Computed values

| Formula | Symmetry | Case | Theory | Calculated VBM–CBM gap [eV] | experiment |
|---|---|---|---|---|---|
| InAlO<sub>3</sub> | R32 | - | DFT (r2SCAN) | 2.96 | - |
| PbGeO<sub>2</sub> | P4mm | - | GW (G0W0 from PBE) | 1.45 | - |
| Co3InPbS2 | R-3m | -1.5% biaxial strain in the (0001) plane | DFT (PBEsol) | 0.19 | - |
| Sn5Ge3O8 | Cm | at 1.5 GPa | DFT (LDA) | 1.22 | - |
| Zr<sub>3</sub>Si<sub>3</sub>N<sub>8</sub> | P-6 | under biaxial strain of +1.6% in the (0001) plane | HSE06@PBE | 3.31 | - |
| Hf<sub>3</sub>N<sub>2</sub>O<sub>3</sub> | Cmcm | ε_[001] = +1.5%, uniaxial | DFT (PBEsol) | 3.31 | - |
| SnCdSe<sub>2</sub> | - | 2D form, +1.5% uniaxial strain along the shortest lattice vector | HSE06@PBE | 1.93 | - |
| PbSiS4 | P-4m2 | - | PBE+D3(BJ) | 0.54 | - |
| AlTe | - | sheet | LAK | 1.84 | - |
| α-Si3N4 | P31c | - | PBE0@PBE | 6.80 | optical gap = 5.6 eV (powder, diffuse reflectance edge) |
| LaTaN<sub>2</sub>O | Fmmm | - | DFT (r2SCAN) | 1.00 | LaTaN2O (perovskite): optical gap = 2.0 eV (powder, from absorption onset wavelength, diffuse reflectance) |
| IrPtGe2 | Pmn21 | at 6 GPa | DFT (LDA) | 0.00 | - |
| LaScAl<sub>2</sub>O<sub>6</sub> | Imm2 | at 4.5 GPa | GW (G0W0 from PBE) | 6.04 | - |
| Ti<sub>4</sub>TaGa<sub>4</sub>Al | C2/m | +2% axial strain along [001] at fixed cross-section | DFT (PBE) | 0.00 | - |
| PbHgSSe | P3m1 | at 2 GPa | optB88-vdW | 0.19 | - |
| ScInN2 | P3m1 | on the lattice of ScGaN2 | GW (G0W0 from PBE) | 2.65 | - |